In the lab, unstrained Gd3RuO7 (Cmcm) shows a volume of 13.11 Å³/atom (diffraction). With GGA-PBEsol, we obtain for Gd3RuO7 (space group Cmcm) (-2.25% biaxial strain in the (010) plane) an atomic volume of 12.5 A^3/atom. With MACE-MPA-0 (machine-learned potential), we obtain for Cd2Mn2SeTe3 (space group P3m1) an atomic volume of 33.3 A^3/atom. Calculations on BaYPb (space group I4/mmm, no. 139) with GGA-PBEsol yield a near-Fermi-level density of states (DOS, window half-width ≈ 0.2 eV) of 0.453 states/eV per atom. With rev-vdW-DF2, we obtain for Si3N (space group Cmmm, no. 65) (at 3 GPa) an atomic volume of 23.8 A^3/atom.